We ran r²SCAN on CeCdCuO4 in I4mm and found that its electronic DOS in a window of about ±0.2 eV centered on the Fermi energy is 0.119 states/eV per atom.
We ran PBE+D3 on t-selenium (external pressure of 4 GPa) and found that its theoretical minimum direct energy gap is 0.248 eV. In the lab, Se (P3221) at ambient pressure shows a smallest direct gap of 1.95 eV (at an unstated temperature).
We ran GFN1-xTB (tight binding) on CuAu-ordered Ga0.5Al0.5As in P-4m2 (biaxially strained by +1% in the (001) plane) and found that its energy relative to the unstrained structure is 1.126 meV/atom and its average in-plane stress (tensile positive) is 0.773 GPa.
We ran DFT-LDA on Cs2PtI3F3 in Fmm2 and found that its theoretical energy gap is 0.42 eV.
We ran r²SCAN on rhombohedral CaZnO2 in R3m (R3m atomic arrangement with 38% mixed pairs) (remark: doubtful) and found that its directional harmonic mean hole mass ⟨1/mh*⟩⁻¹ is 1.277 m_0.
When monoclinic NaLiMn3O6 in C2 (uniaxial strain ε = +1% along [100]) is calculated with GGA-PBEsol, the largest local spin magnetic moment μ_spin is 3.516 μB, the energy relative to the unstrained structure is 0.309 meV/atom and the uniaxial stress (+ tensile, − compressive) is 1.208 GPa.
When tellurium-I (uniaxial strain ε = -0.5% along [1-100]) is calculated with PBE+D3(BJ), the energy relative to the unstrained structure is 0.079 meV/atom and the uniaxial stress (+ tensile, − compressive) is -0.151 GPa.
When monoclinic HfSn3S8 in C2/m (biaxially strained by +1.5% in the (100) plane) is calculated with MACE-MPA-0+D3(BJ) (machine-learned potential), the volume per atom is 22.4 Å³ per atom.
When monoclinic MgCu3O4 in Pm is calculated with GGA-PBEsol, the formation energy is -1.00 eV per atom.
When orthorhombic YSc2N3 in Immm is calculated with rev-vdW-DF2, the formation energy is -2.07 eV per atom.
When trigonal GeScSb3S7 in P3m1 (uniaxial strain ε = -1% along [0001]) is calculated with DFT-LDA, the volume per atom is 21.4 Å³ per atom.
We ran PET-MAD-S 1.6 (machine-learned potential) on Ge5SnN8 in Pm and found that its volume per atom is 13.0 Å³ per atom.
When ZrTi2O6 in C2 (-1.5% biaxial strain in the (100) plane) is calculated with GGA-PBEsol, the maximum first-shell Zr–neighbour separation r_max is 1.958 Å.
We ran GGA-PBE on orthorhombic CaMgF4 in Pmn21 and found that its volume per atom is 11.6 Å³ per atom.
When an ultrathin sheet of ordered W0.5Mo0.5Se2 (strained +3% along both in-plane axes) is calculated with GGA-PBE, the ionization potential (IP) is 5.22 eV.
When tetragonal tungsten trisulphide in P4/nmm (external pressure of 0.5 GPa) is calculated with PBE+D3(BJ), the volume per atom is 27.8 Å³ per atom.